According to DFT (PBE), a neutral Mn vacancy in AlB2-type MnB2 in P6/mmm (24-atom cell) has an average outward breathing displacement of the defect's nearest neighbours of -0.038 Å and a max. displacement of host atoms of 0.045 Å. According to hybrid DFT (HSE06), a neutral Te vacancy (next to 3 Sb) in a sheet of SbInSeTe2 (35-atom cell) (remark: doubtful) has a CBM depth below vacuum of 4.32 eV. According to DFT (PBE), Sb replacing S in zinc thiochromite in I41/amd, tetragonal (1 in 16) has a unit cell dimension a of 7.145 Å, a unit-cell parameter c of 10.09 Å, an average distance from the dopant site to its 4 nearest neighbors of 2.617 Å and a relative change in mean atomic volume of 1.952 %. According to DFT (PBE), Pb replacing Mg in Mg2InSn intermetallic in Cmmm, orthorhombic (25% Pb) has a unit cell dimension a of 6.714 Å, a lattice parameter b of 9.118 Å, a unit-cell parameter c of 3.363 Å, an average distance from the dopant site to its 12 nearest neighbors of 3.315 Å and a relative change in mean atomic volume of 7.596 %. According to DFT (PBEsol), the (11-20) surface of GaAlNAs in P3m1 (3.6 Å film) has a surface energy per unit area of 0.19 J m-2. According to DFT (r2SCAN), indium gallium aluminum antimonide (InGa2AlSb4) in Cm, monoclinic has a compression modulus of 52 GPa. According to PET-MAD-S 1.6 (machine-learned potential), a (010) slab of zirconium titanium silicide (ZrTiSi2) in Pmn21, orthorhombic (6.8 Å film) has a surface energy per unit area of 2.66 J m-2. At the AM05 level, a (110) slab of molybdenum nickel silicide (MoNiSi) in F-43m, cubic (9.9 Å film) shows a calculated band gap of 0.00 eV. At the DFT (r2SCAN) level, YSc2Al2GaN6 in C2 shows a conduction-band effective mass of 0.43 m_e. At the DFT (r2SCAN) level, a sheet of Bi2Sb2TeSe5 (remark: doubtful: it includes the strain energy of another functional's geometry) shows a ΔE_mix vs. isostructural 2D BiSbTe3 and 2D BiSbSe3 of 24.18 meV per atom. According to DFT (PBEsol), NiFe intermetallic in R-3m, rhombohedral has a unit cell dimension a of 2.473 Å, a unit-cell parameter c of 12.21 Å, a density ρ of 8.820 g/cm3, an average distance from each atom to its closest neighbor of 2.473 Å and a shortest interatomic distance d_min of 2.473 Å. As measured, NiFe (tetrataenite, P4/mmm) has a density of 8.28 g/cm³. According to DFT (PBEsol), S replacing P in boron subphosphide in R-3m, rhombohedral (1 in 4) (remark: doubtful: the moment doesn't fit the electron count, so bands are partly filled on this k-mesh) has a M_tot per cell of 0.771 μB and a largest atomic spin magnetic moment of 0.238 μB. At the HSE06@PBE level, silver indium gallium selenide (Ag2InGaSe4) in I-4, tetragonal shows a calculated minimum direct energy gap of 1.082 eV. When AgGa0.5In0.5Se2 (alloy, I-42d) is measured, the band gap is 1.4 eV (optical transmission edge). According to DFT (PBE), the (110) surface of Ba2ZnMoO6 in Fm-3m (11.6 Å film) has a calculated minimum direct energy gap of 1.960 eV. At the DFT (PBEsol) level, GaAlN2 in Cm (remark: doubtful: it includes the strain energy of another functional's geometry) shows a formation energy per atom of -0.98 eV/atom. According to PW91, a (100) slab of titanium monosilicide in Cmmm, orthorhombic (14.5 Å film) has an E_vac − E_F of 3.84 eV. At the DFT (PBEsol) level, Si replacing Al (next to 1 Cu and 6 Pt) in Pt3CuAl4 intermetallic in R3, rhombohedral (1 in 16) shows a substitutional energy of 1.05 eV. At the SevenNet-0 (machine-learned potential) level, Pb replacing In in InGa2PAs2 in P3m1, trigonal (1 in 4) shows a substitutional energy of 0.97 eV. At the DFT (LDA) level, a (11-20) slab of cadmium mercury telluride (CdHgTe2) in R3m, rhombohedral (9.4 Å film) shows a CBM depth below vacuum of 4.53 eV. According to DFT (PBEsol), a (001) slab of lithium aluminium oxide in P41212, tetragonal (6.3 Å film) has a surface energy per unit area of 1.69 J m-2. According to DFT (LDA), SnSiO4 in C2221, orthorhombic has a conduction-band effective mass of 0.54 m_e. According to WC, I replacing Se (site 1 of 3) in a sheet of diantimony triselenide (5.56% I) (remark: doubtful) has a CBM depth below vacuum of 4.33 eV. At the DFT (PBE) level, Sc replacing Zr (site 1 of 2) in hafnium zirconium oxide (HfZr3O8) in Amm2, orthorhombic (1 in 6) shows a substitutional energy of 2.62 eV. According to vdW-DF-C09, neutral As on the Ga site in CuPt-type InGaAs2 (28-atom cell, from the pure elements) (remark: doubtful: it includes the strain energy of another functional's geometry) has a defect formation enthalpy ΔH_f of 1.86 eV.